At the DFT (LDA) level, tetragonal copper scandium oxide (CuScO2) (space group P4/mmm) shows a formation enthalpy of -2.20 eV per atom.
According to DFT (LDA), orthorhombic MoFe2B4 (space group Immm) has an electronic density of states near the Fermi level (within about 0.2 eV) of 0.571 states/eV per atom, a spin polarization ratio near the Fermi energy of -62.83 % and a largest local spin magnetic moment μ_spin of 0.710 Bohr magnetons.
At the DFT-PBEsol level, orthorhombic TaMoN2 (space group Imm2) shows a unit-cell edge length a of 2.898 Å, a unit-cell parameter b of 11.47 Å, a lattice parameter c of 4.919 Å, a ρ_calc of 12.39 g/cm³, a mean nearest-neighbor separation of 2.181 Å and a shortest Ta–X distance (X in the first shell) of 2.176 Å.
According to DFT-PBEsol, orthorhombic MnFe2Ni9 (space group Cmmm) (at 9 GPa) has a unit-cell edge length a of 4.885 Å, a unit-cell parameter b of 14.65 Å, a lattice parameter c of 3.451 Å, a ρ_calc of 9.343 g/cm³, a mean nearest-neighbor separation of 2.428 Å and a shortest Mn–X distance (X in the first shell) of 2.442 Å.
At the DFT (r2SCAN) level, orthorhombic MnFe2 (space group Fmmm) (-4.5% biaxial strain in the (001) plane) shows an electronic density of states near the Fermi level (within about 0.2 eV) of 0.886 states/eV per atom, a mean Fermi speed of 3.488 10⁵ m/s, a spin polarization ratio near the Fermi energy of 50.33 % and a largest local spin magnetic moment μ_spin of 2.313 Bohr magnetons.
According to PET-OMat-S (machine-learned potential), double perovskite Cs2AgAsBr6 has a V/N of 34.2 Å³ per atom.
According to DFT-PBEsol, trigonal Ga2NP (space group P3m1) has a V/N of 15.5 Å³ per atom.
According to DFT-PBEsol, orthorhombic Mg5Cd3S8 (space group P222) (+1% uniaxial strain along [100]) has a first-shell S bond distance (max.) of 2.526 Å and a mean lateral strain ε_lat of -0.416 %.
At the MACE-MPA-0 (machine-learned potential) level, rhombohedral Li2TaNbO6 (space group R-3) (-0.5% uniaxial strain along [11-20]) shows a strain-induced change in total energy of 0.190 meV atom⁻¹ and a uniaxial stress σ (positive in tension) of -1.101 GPa.
According to PET-OMAD-S (machine-learned potential), Hg4SeTe3 (space group R-3m) has a lowest zone-centre optic mode frequency (negative when imaginary) of -41.59 cm-1.
At the DFT-PBE level, trigonal BaSr2Zr3O9 (space group P-3m1) (remark: without LO-TO splitting) shows a highest Γ-point phonon frequency of 786 cm-1.
According to DFT-PBE, monoclinic Y2ScInN4 (space group C2/m) has a polycrystalline transverse sound velocity of 4.063 km s⁻¹ and a Θ_D (elastic) of 563.8 K.
According to DFT-PBE, tetragonal CsGaF4 (space group I-4m2) has an electron effective mass m* of 0.62 m_e.
According to hybrid DFT (HSE06), orthorhombic SnGeO2 (space group Cmc21) has a calculated direct band gap of 2.895 eV.
At the DFT (r2SCAN) level, monoclinic HfTaC2 (space group Pm) shows a shortest Hf–X distance (X in the first shell) of 2.282 Å and a first-shell Hf bond distance (max.) of 2.308 Å.
According to RPBE, 4H-silicon carbide (space group P63mc) has an electron effective mass m* of 0.36 m_e. In the lab, it shows an electron mass of 0.36 m_e (4H, conductivity).
At the DFT-PBEsol level, trigonal Pb2SeTe (space group P3m1) shows a V/N of 38.5 Å³ per atom.
At the EAM (force field) level, Fe2PtPd (space group Cmmm) (at 4 GPa) shows a V/N of 12.7 Å³ per atom.
According to PET-OMat-S (machine-learned potential), trigonal WMo2CrN4 (space group P3m1) (-4.5% uniaxial strain along [0001]) has a V/N of 9.5 Å³ per atom.
According to SevenNet-0 (machine-learned potential), tetragonal W4N3 (space group I4/mmm) (remark: without LO-TO splitting) has a highest Γ-point phonon frequency of 455 cm-1.
At the HSEsol level, monoclinic MnCoOS (space group Cm) (+2% uniaxial strain along [010]) shows a magnetic moment per atom of 0.00 μB/atom.
At the DFT-PBEsol level, monoclinic rubidium hydroxide (RbOH) (space group P21/m) shows a unit-cell edge length a of 4.151 Å, a unit-cell parameter b of 4.120 Å, a lattice parameter c of 5.953 Å, a ρ_calc of 3.452 g/cm³, a mean nearest-neighbor separation of 1.571 Å and a lattice angle β of the conventional cell of 104.4 deg. In experiments on it, the density is 3.203 g/cm³ (284 K).
According to DFT-PBE, CaSnF4 (space group R-3m) has a calculated VBM–CBM gap of 3.66 eV.
According to DFT-PBEsol, trigonal Sb2AlP3 (space group P3m1) has a ρ_calc of 3.756 g/cm³, a mean nearest-neighbor separation of 2.476 Å, a unit-cell edge length a of 3.803 Å, a lattice parameter c of 12.83 Å and an avg. NN distance at the Sb site (4 neighbors) of 2.817 Å.
At the AM05 level, cubic MnFeIn4O8 (space group F-43m) (+2% biaxial strain in the (001) plane) (remark: not the ground state; doubtful) shows an electronic density of states near the Fermi level (within about 0.4 eV) of 0.244 states/eV per atom and a spin polarization ratio near the Fermi energy of -90.06 %.
According to DFT-PBEsol, tetragonal Rb2CaH4 (space group I4/mmm) (-2% biaxial strain in the (110) plane) has a lowest zone-centre optic mode frequency (negative when imaginary) of 56.83 cm-1.
According to DFT-PBE, tetragonal HfZrGe2O8 (space group I-4) (-1% uniaxial strain along [110]) has a lattice parameter c of 10.67 Å, a ρ_calc of 7.079 g/cm³, a mean nearest-neighbor separation of 1.848 Å, a shortest Hf–X distance (X in the first shell) of 2.120 Å, a first-shell Hf bond distance (max.) of 2.278 Å and a mean lateral strain ε_lat of 0.329 %.
At the PBE+D3 level, stishovite (silica) (space group P42/mnm) (at 8 GPa) shows a calculated VBM–CBM gap of 5.83 eV. As measured, SiO2 (P42/mnm) at ambient pressure has an optical gap of 8.75 eV (single crystal, 290 K, optical absorption threshold).
At the DFT-PBE level, tetragonal Cd2ZnS3 (space group I-4m2) (+3% biaxial strain in the (001) plane, other dimensions held) shows a mean nearest-neighbor separation of 2.518 Å, a shortest Cd–X distance (X in the first shell) of 2.594 Å and a first-shell Cd bond distance (max.) of 2.597 Å.
At the r2SCAN+rVV10 level, tetragonal SnMgO2 (space group P4mm) shows a hole eff. mass (directional harmonic avg.) of 1.606 m_e.
At the DFT-PBEsol level, trigonal WTiSSe3 (space group P3m1) (-4.5% biaxial strain in the (0001) plane, other dimensions held) shows a calculated VBM–CBM gap of 0.00 eV.
According to DFT-PBEsol, orthorhombic SrZnF4 (space group Cmc21) (remark: doubtful) has a hole eff. mass (directional harmonic avg.) of 2.369 m_e.